Computed values

LDA run on Al1 In1 N3 Sc1 in P3m1 finished: mh* (harmonic average over directions) = 0.705 mₑ
optB88-vdW run on WMo3Se8 in Imm2 (remark: doubtful) finished: conduction-band effective mass = 0.52 mₑ
PBE run on B1 In1 Sb2 in R3m finished: C13 = 36.63 GPa, C33 = 113.3 GPa, C44 = 23.29 GPa, Voigt-Reuss-Hill Poisson ratio ν_VRH = 0.312, empirical-model Hv = 3.218 GPa, longitudinal sound speed in the polycrystalline material = 3.690 km/s
PET-OMAD-S (machine-learned potential) run on Ni6Al7In2 in R3, +1.2% uniaxial strain along [1-100] finished: strain energy Es = 1.163 meV atom⁻¹, longitudinal stress in uniaxial tension (+) or compression (−) = 2.149 GPa
PBEsol run on Ba2NbTiO6 in P4/mmm finished: unit-cell parameter a = 5.686 angstrom, c = 4.033 angstrom, density ρ = 6.513 g/cm3, mean distance to the closest neighbouring atom = 2.177 angstrom, minimum first-shell distance around Ti = 2.007 angstrom, longest center-to-vertex distance in the Ti coordination polyhedron = 2.016 angstrom
PET-OMAD-S (machine-learned potential) run on As1 In2 P1 in P-4m2, +2.4% biaxial strain in the (001) plane (remark: without LO-TO splitting) finished: top zone-centre optical mode = 290 1/cm
r²SCAN run on C2 Nb1 Ta1 in P-3m1 finished: formation energy from the elements = -0.36 eV atom⁻¹
WC run on Se1 Te3 W1 Zr1 in P3m1, -0.75% uniaxial strain along [1-100] finished: theoretical energy gap = 0.00 eV
LDA run on Al1 N3 Sc1 Y1 in Cm, +3% uniaxial strain along [010] (remark: doubtful: the gap is so narrow that the bands may be inverted) finished: conduction-band effective mass = 0.29 mₑ
PBEsol run on Nb1 P2 Ta1 in Imm2, Imm2 order with 33% unlike pairs finished: theoretical energy gap = 0.00 eV
LAK run on Ga1 N3 Sc2 in P-3m1 finished: conduction-band effective mass = 0.45 mₑ
GW (G0W0@PBE) run on wurtzite MgO, +3% biaxial strain in the (11-20) plane finished: theoretical energy gap = 5.55 eV; vs measured: unstrained MgO (Fm-3m): band gap 7.7 eV (direct, optical)
PBE run on rosiaite-type CaSb2O6 finished: static relative permittivity = 9.8
r2SCAN+rVV10 run on Re1 S8 Ta1 W2 in Pmm2 finished: mean density of states in a window of roughly ±0.4 eV centred on EF = 0.329 states/eV per atom
r²SCAN run on N8 Nb4 Ta3 V1 in Cm, -1.2% biaxial strain in the (001) plane finished: mean atomic volume = 10.4 Å3/atom
optB86b-vdW run on rock-salt YSb finished: mean density of states in a window of roughly ±0.2 eV centred on EF = 0.144 states/eV per atom, G_VRH = 37.08 GPa, modulus of elasticity (Hill average) = 93.18 GPa, C11 = 159.3 GPa, C12 = 15.99 GPa, C44 = 23.06 GPa
HSE06 run on Au1 Na3 O1 in Pm-3m finished: theoretical Eg^dir = 1.778 eV
PBE+D3(BJ) run on Au2Cu in P-3m1 finished: theoretical energy gap = 0.00 eV
PBEsol run on Co1 Ir1 Nb1 Ru1 in Pmmm finished: polycrystalline shear wave velocity = 3.429 km/s, elastic-constant Debye temperature TD = 476.9 K
PBEsol run on InGaNSb in P3m1 finished: unit-cell parameter a = 3.871 angstrom, c = 6.604 angstrom, density ρ = 6.208 g/cm3, mean distance to the closest neighbouring atom = 2.183 angstrom, minimum first-shell distance around N = 1.932 angstrom, longest center-to-vertex distance in the N coordination polyhedron = 1.932 angstrom
PBEsol run on rock-salt GeSe in Fm-3m finished: mean atomic volume = 22.4 Å3/atom; vs measured: GeSe (Pnma): volume 22.91 Å³/atom (diffraction)
PBE run on Cd3 Mg3 O8 Zn2 in Pmm2, +3% biaxial strain in the (001) plane finished: theoretical Eg^dir = 0.850 eV
PET-OMAD-S (machine-learned potential) run on LuTaO4 in I41/amd finished: mean atomic volume = 14.2 Å3/atom; vs measured: LuTaO4 (P2/c): volume 11.92 Å³/atom (diffraction)
LDA run on Mo1 Nb1 S3 Se1 in P3m1 finished: formation energy from the elements = -1.05 eV atom⁻¹
SevenNet-l3i5 (machine-learned potential) run on Ba2Nb2O7 in Cmc21 finished: G_VRH = 26.07 GPa, modulus of elasticity (Hill average) = 65.75 GPa, Voigt-Reuss-Hill Poisson ratio ν_VRH = 0.261, longitudinal sound speed in the polycrystalline material = 3.858 km/s, polycrystalline shear wave velocity = 2.194 km/s, elastic-constant Debye temperature TD = 288.4 K
LDA run on Ga1 Ge2 V1 in P3m1 (remark: doubtful: it includes the strain energy of another functional's geometry) finished: formation energy from the elements = 0.29 eV atom⁻¹
GFN1-xTB (tight binding) run on N1 Ti1, -3.6% uniaxial strain along [111] finished: wavenumber of the lowest-lying optical phonon at the Brillouin zone centre (negative if imaginary) = 294.7 1/cm
LDA run on YMoSe3 in P3m1, +3.6% biaxial strain in the (0001) plane finished: magnetization M = 0.21 μB per atom
MACE-MPA-0+D3(BJ) (machine-learned potential) run on Pt1 S2 Se2 Sn1, 2D form, +4.5% biaxial strain in its plane (remark: without LO-TO splitting) finished: top zone-centre optical mode = 295 1/cm
PET-OMat-S (machine-learned potential) run on Sn3C2Ge in P3m1 finished: G_VRH = 34.19 GPa, modulus of elasticity (Hill average) = 88.88 GPa, C11 = 113.8 GPa, C12 = 37.12 GPa, C13 = 60.36 GPa, C33 = 133.4 GPa
PBEsol+D3(BJ) run on Heusler AuCuZn2 in Fm-3m, +1% uniaxial strain along [111] finished: mean density of states in a window of roughly ±0.2 eV centred on EF = 0.246 states/eV per atom, avg. Fermi velocity vF = 13.55 10⁵ m/s
PBEsol run on Pb1 S1 Sn1 Te1 in P2/m finished: total-energy difference E − E(ordered R3m) = 3.212 meV atom⁻¹